Computed values

According to PBEsol+D3(BJ), tetragonal BiOBr (P4/nmm) (-4.5% biaxial strain in the (001) plane, other dimensions held) has a directionally averaged hole effective mass (harmonic mean) of 0.952 m_0.
At the PBEsol level, Na<sub>2</sub>CdSiS<sub>4</sub> (I-42m) (remark: without LO-TO splitting) shows a top zone-centre optical mode of 525 1/cm.
At the PBEsol level, Mg<sub>2</sub>Pd<sub>5</sub>P<sub>2</sub> (P4/mmm) shows an elastic stiffness coefficient c<sub>33</sub> of 218.7 GPa, an elastic stiffness coefficient c<sub>44</sub> of 61.34 GPa, a Voigt-Reuss-Hill Poisson ratio ν<sub>VRH</sub> of 0.340, a speed of sound (longitudinal, polycrystalline) of 5.251 km s⁻¹, a transverse wave speed c<sub>T</sub> in a polycrystalline solid of 2.587 km s⁻¹ and a Debye temperature from elastic constants of 350.2 K.
According to HSE06, RuIrNi<sub>3</sub>Al<sub>5</sub> (Cm) has an atomic volume of 13.4 A^3/atom.
At the PBEsol level, Cr3W6Re2 (C2/m) shows an atomic volume of 14.4 A^3/atom.
According to vdW-DF, Sr2AuO2I (R-3m) (remark: without LO-TO splitting) has a top zone-centre optical mode of 523 1/cm.
At the PET-OMat-S (machine-learned potential) level, Y<sub>4</sub>Sb<sub>3</sub>Bi (P2/c) shows a Hill-averaged shear modulus G<sub>H</sub> of 29.73 GPa, a modulus of elasticity (Hill average) of 75.70 GPa, a maximum phonon frequency at Γ (simulation cell) of 168.3 1/cm, a relative energy E<sub>rel</sub> (reference: I4/mmm ordering) of -1.516 meV/atom, a Voigt-Reuss-Hill Poisson ratio ν<sub>VRH</sub> of 0.273 and a speed of sound (longitudinal, polycrystalline) of 3.871 km s⁻¹.
According to PBEsol, Mg<sub>3</sub>Pd<sub>4</sub>Ga<sub>2</sub> (P-3m1) (+1.2% biaxial strain in the (0001) plane) has a near-Fermi-level density of states (DOS, window half-width ≈ 0.2 eV) of 0.367 states/eV per atom and an average in-plane stress (tensile positive) of 2.700 GPa.
At the PBEsol+DMFT level, TaMn<sub>2</sub>P<sub>2</sub> (I4/mmm) (on the lattice of ZrMn2P2) shows a maximum PM-phase persistent d-shell moment of 0.322 μ_B, an instantaneous d-shell moment (maximum over sites) of 1.855 μ_B and a ratio of the quasiparticle effective mass to the band mass of 1.291.
At the AM05 level, HfTi<sub>2</sub>Pt<sub>4</sub>Sb<sub>4</sub> (Ama2) (remark: doubtful: it includes the strain energy of another functional's geometry) shows an E<sub>f</sub> of -0.69 eV per atom.
According to evGW0@r2SCAN, W<sub>2</sub>CrSe<sub>4</sub>Te<sub>2</sub> (P3m1) (at 6 GPa) has a calculated E<sub>g</sub> (direct) of 0.894 eV.
According to r2SCAN, Cr<sub>3</sub>WTi<sub>2</sub>C<sub>6</sub> (C2/m) has an average of the 6 shortest interatomic distances from the Cr site of 2.108 Å.
According to r2SCAN, SnPd<sub>2</sub>Cu (P4/mmm) has an atomic volume of 15.3 A^3/atom.
According to r2SCAN, SrPdGa (P-62m) has a calculated E<sub>g</sub> of 0.00 eV.
According to vdW-DF-cx, rhombohedral graphite (carbon) (R-3m) has an atomic volume of 8.5 A^3/atom. Measurements on C (R-3m) find a volume of 8.74 Å³/atom (diffraction).
According to r2SCAN, indium orthoniobate (InNbO<sub>4</sub>) (P2/c) (-1% biaxial strain in the (001) plane) has a calculated E<sub>g</sub> of 3.80 eV.
According to r2SCAN, Ti<sub>4</sub>RuAu (P4/mmm) has a near-Fermi-level density of states (DOS, window half-width ≈ 0.2 eV) of 0.559 states/eV per atom.
According to HSE06, Sr3Al3Si2VO14 (P321) (remark: doubtful) has a directionally averaged hole effective mass (harmonic mean) of 2.502 m_0.
At the optPBE-vdW level, PtZn<sub>8</sub> (I4/mmm) shows a near-Fermi-level density of states (DOS, window half-width ≈ 0.2 eV) of 0.308 states/eV per atom.
According to rVV10, PdSe (R-3m) has a bulk modulus B of 63 GPa.
According to LDA, Ni<sub>3</sub>Zn<sub>3</sub>Ga<sub>2</sub> (Pmmm) (remark: doubtful: it includes the strain energy of another functional's geometry) has an E<sub>f</sub> of -0.27 eV per atom.
According to HSE06, ordered Zn<sub>0.5</sub>Cd<sub>0.5</sub>TlF<sub>3</sub> (P4/mmm) (at 3 GPa) has an a-axis lattice constant of 4.290 Å, a c lattice constant of 8.446 Å, a ρ of 7.485 g/cc, a mean distance to the closest neighbouring atom of 2.245 Å and an average of the 6 shortest interatomic distances from the Zn site of 2.080 Å.
At the r2SCAN level, Cs<sub>2</sub>NpI<sub>6</sub> (Fm-3m) (remark: doubtful) shows a lowest optical phonon frequency at Γ (imaginary shown as negative) of -147.2 1/cm.
At the LDA level, CdMnOS (Pmmn) (spins 90° spiral) shows a magnetic moment per atom of 0.00 μB/atom.
According to r2SCAN, La<sub>8</sub>Pd<sub>2</sub>Se<sub>2</sub>S<sub>3</sub>O (C2/m) (at 3 GPa) has a d<sub>max</sub> from Se to its first coordination shell of 3.136 Å and a volume change of -3.663 %.
According to PBEsol, ordered Hf<sub>0.5</sub>Zr<sub>0.5</sub>Fe<sub>2</sub> (P-3m1) has an E<sub>f</sub> of -0.33 eV per atom.
According to rVV10, C20H8I2Mn2O8S2 (P-1) has a Hill-averaged shear modulus G<sub>H</sub> of 5.77 GPa, a modulus of elasticity (Hill average) of 15.16 GPa and a Voigt-Reuss-Hill Poisson ratio ν<sub>VRH</sub> of 0.314.
At the rVV10 level, ferrocene (C<sub>10</sub>H<sub>10</sub>Fe) (P2<sub>1</sub>/c) (at 2 GPa) shows a calculated E<sub>g</sub> (direct) of 2.531 eV.
At the PBEsol level, CdPb<sub>3</sub>S<sub>3</sub>Se (R3m) shows a directionally averaged hole effective mass (harmonic mean) of 0.311 m_0.
According to r2SCAN, β′-molybdic oxide (at 1.5 GPa) has a d<sub>max</sub> from Mo to its first coordination shell of 2.195 Å and a volume change of -4.529 %.
According to HSE06, CoNiAuAgSn4 (Cm) (remark: doubtful: it includes the strain energy of another functional's geometry) has an E<sub>f</sub> of -0.03 eV per atom.
According to PET-OMat-S (machine-learned potential), Mn2SiGe (P21) (-0.8% biaxial strain in the (001) plane) has an atomic volume of 12.4 A^3/atom.